Calculated properties

At the PBE0-1/3 level, InAl3AsSb3 (#8) shows a calculated energy band gap of 2.05 eV.
At the PBEsol+D3(BJ) level, InAl4AsSb4 (#160) shows a calculated energy band gap of 0.00 eV.
According to WC, MgAl2Se4 (magnesium aluminum selenide) (#121) has a calculated energy band gap of 1.99 eV.
At the HSE level, Ni2GaGe (P63/mmc) shows a calculated energy band gap of 0.00 eV.
At the DD-RSH-CAM level, Ba2YTaO6 (barium yttrium tantalum oxide) (#12) (constrained to the Ba2LaTaO6 lattice) shows a calculated energy band gap of 6.06 eV. When unstrained Ba2YTaO6 (Fm-3m) is measured, the band gap is 4.6 eV (powder, diffuse reflectance).
At the HISS level, Mg3GeSe4 (#121) (constrained to the Mg3SnSe4 lattice) shows a calculated energy band gap of 2.05 eV.
At the TASK level, Mg5HgSe4Te2 (#156) shows a calculated energy band gap of 1.42 eV.
At the HSE level, the Mg-Ni-Al compound MgNi2Al (#123) (uniaxial strain ∥ [110]: +2.25%, transverse dimensions constant) shows a calculated energy band gap of 0.00 eV.
At the sX-LDA level, Cs2NaAsBr6 (#225) (constrained to the Cs2NaInBr6 lattice) shows a calculated energy band gap of 2.87 eV.
According to DD-r2SCANH, Ba2TlTaO6 (Fm-3m) (on the lattice of Ra2TlTaO6) has a calculated energy band gap of 4.30 eV.
According to HSE, BaSrBi2B2S8 (Cm) has a calculated energy band gap of 2.63 eV.
According to HISS, W2AlSb3 (tungsten aluminum antimonide) (#115) has a calculated energy band gap of 0.00 eV.